DFT results

PbS2Se2Sn3 in Cmmm by DFT (PBEsol) => calculated E_gap 0.00 eV
zincblende magnesium sulfide by hybrid DFT (HSE06) => calculated E_gap 4.53 eV
Mo3WO12 in Cm, -1.2% biaxial strain in the (001) plane by HISS => calculated E_gap 2.67 eV
aluminum nitride, +1.5% shear strain between [1-100] and [11-20] by hybrid DFT (HSE06) => calculated E_gap 5.62 eV; vs lab value: unstrained AlN (adamantine, P63mc): band gap 6.2 eV (300 K)
ClI in P21/c by HSE06+D3 => calculated E_gap 2.46 eV
SnCdTe2 in P3m1, +3% biaxial strain in the (0001) plane by HSEsol => calculated E_gap 0.27 eV
Hg5MgSe2Te4 in Cm, at 2 GPa by hybrid DFT (HSE06) => calculated E_gap 0.32 eV
Br4CdCl2IrRb in C2 by HISS => calculated E_gap 4.15 eV
lead germanide (PbGe) in Imm2 by DFT (PBEsol) => calculated E_gap 0.00 eV
indium tin iodide (In2SnI4) in C2/m, at 2 GPa by optB88-vdW => calculated E_gap 0.22 eV
barium scandium ruthenium oxide (Ba2ScRuO6) in Fm-3m by vdW-DF-cx+U (remark: not the ground state) => calculated E_gap 0.00 eV
monoclinic tungsten diphosphide, -1.5% uniaxial strain along [100] by DFT (LDA) => calculated E_gap 0.00 eV; vs lab value: unstrained WP2 (Cmc21): band gap 0 eV (a metal, no gap)
iron cobalt germanide (Fe2CoGe) in P4/mmm, -0.5% biaxial strain in the (100) plane by hybrid DFT (HSE06) => calculated E_gap 0.00 eV
ordered Sr0.5Ca0.5O in P4/mmm, at 4 GPa by hybrid DFT (HSE06) => calculated E_gap 4.91 eV
beta-strontium bromide by hybrid DFT (HSE06) => calculated E_gap 5.33 eV
Cs2SrPb2Se4 in C2/m, -1.5% biaxial strain in the (001) plane, other dimensions held by r2SCAN+rVV10 => calculated E_gap 1.39 eV
ordered In0.25Al0.75P in P3m1, +4.5% shear strain between [0001] and [1-100] by PBEsol+SOC => calculated E_gap 1.30 eV
ordered Cd0.8Zn0.2S in I-4m2 by DFT (PBEsol) => calculated E_gap 1.13 eV
Ag2GaInSSe3 in P1 by HISS => calculated E_gap 1.86 eV
intermetallic LiZrPdGa in F-43m by PBEsol+DMFT => calculated E_gap 0.78 eV
BrGeI in Pmn21 by HLE17 => calculated E_gap 2.40 eV
magnesium cyanamide in Pnma by N12 => calculated E_gap 4.57 eV
Ag2GeMgSe2Te2 in C2, on the lattice of Ag2CdGeSe2Te2 by TASK => calculated E_gap 0.98 eV
cesium iodide in P63/mmc by GLLB-SC => calculated E_gap 7.48 eV; vs lab value: CsI (Pm-3m): band gap 6.2 eV
rubidium gold chloride (Rb2AuCl) in Fm-3m, on the lattice of Cs2AuCl by HSEsol => calculated E_gap 3.87 eV
intermetallic Nb2TaMo3 in Cmm2 by DFT (PBEsol) => calculated E_gap 0.00 eV
yttrium tin nitride (Y2SnN2) in I4/mmm by HISS+SOC => calculated E_gap 0.00 eV
scandium potassium selenide (ScKSe2) in R3m by hybrid DFT (HSE06) => calculated E_gap 2.52 eV
intermetallic Ti4TaNbMo6 in Cm by hybrid DFT (HSE06) => calculated E_gap 0.00 eV
potassium cadmium thallium chloride (KCdTlCl6) in P312 by evGW@r2SCAN => calculated E_gap 5.68 eV
vanadium gallium oxide (V3GaO8) in Cm, -3.6% uniaxial strain along [010] by DFT (PBEsol) => calculated E_gap 0.00 eV
In3Au6Bi2Sb in P1 by DFT (r2SCAN) => calculated E_gap 0.00 eV